Calculated properties

[DFT-PBE] LaNi2Si2 [I4/mmm]: ρλ along the c-axis = 9.701 10⁻¹⁶ Ω m²
[PET-MAD-S 1.6 (machine-learned potential)] LiHV2O6 [R3]: average volume per atom = 9.4 Å3/atom
[DFT-PBEsol] TiSi2O6 [C222]: unit-cell parameter a = 5.156 Å, unit-cell edge length b = 9.436 Å, unit-cell parameter c = 5.825 Å, mass density = 2.344 g/cc, average nearest-neighbor distance = 1.643 Å, shortest bond length from Ti to its first coordination sphere = 1.801 Å
[DFT-PBE] TiN [Fm-3m], 9 GPa: compression modulus = 315 GPa [measured: TiN (rock-salt, Fm-3m) at ambient pressure: bulk modulus = 318 GPa]
[DFT-PBE] ordered LiTa0.5Nb0.5O3 [R3], (0001) in-plane biaxial strain of +1%: unit-cell parameter a = 5.241 Å, unit-cell parameter c = 13.88 Å, mass density = 5.789 g/cc, average nearest-neighbor distance = 1.949 Å, shortest bond length from Nb to its first coordination sphere = 1.903 Å, longest Nb–neighbour distance in the first coordination sphere = 2.126 Å
[DFT (LDA)] ordered ZnSn0.5Ge0.5O3 [R3], (0001) in-plane biaxial strain of -1.2% (remark: doubtful): E_strained − E_unstrained = 4.145 meV per atom
[DFT-PBE] MnCoB2 [Pmn21], ε_[001] = +2.4%, uniaxial: total magnetic moment per atom = 0.49 Bohr magnetons per atom [measured: unstrained Co0.5Mn0.5B (alloy, Pnma): saturation moment per atom = 0.4245 μB (VSM)]
[DFT-PBE] Hg2Nb2O7 [Fd-3m]: lowest q = 0 optical phonon frequency ν_opt (minus sign if imaginary) = -76.78 cm⁻¹
[rev-vdW-DF2] ordered MnGeSe1.5Te0.5 [Pm]: formation energy per atom = -0.16 eV per atom
[DFT-PBEsol] W2GeSi3 [Cmmm], at 5 GPa: density of electronic states g(E) within roughly 0.4 eV on either side of the Fermi level = 0.152 states/eV per atom
[SevenNet-0 (machine-learned potential)] TiTaMoCo9 [P4mm] (remark: without LO-TO splitting): highest Γ-point phonon frequency = 229 cm⁻¹
[DFT-PBE] Si3C2 [Imm2]: average volume per atom = 12.3 Å3/atom
[PET-OMAD-S (machine-learned potential)] Lu2CoAl8 [P4/mmm], +2.25% shear deformation between [100] and [001]: E_strained − E_unstrained = 1.717 meV per atom, shear stress = 1.431 GPa
[HSE03] ordered Sr0.5Ca0.5RuO3 [P4/mmm] (remark: doubtful): maximum local spin moment = 1.105 Bohr magnetons
[MACE-MPA-0 (machine-learned potential)] NiRhCo2 [R-3m] (remark: without LO-TO splitting): highest Γ-point phonon frequency = 247 cm⁻¹
[revPBE] BaCaFeNbO6 [F-43m], on the lattice of SrCaFeNbO6: density of electronic states g(E) within roughly 0.2 eV on either side of the Fermi level = 0.429 states/eV per atom, spin polarisation near the Fermi level = -99.41 %, maximum local spin moment = 0.875 Bohr magnetons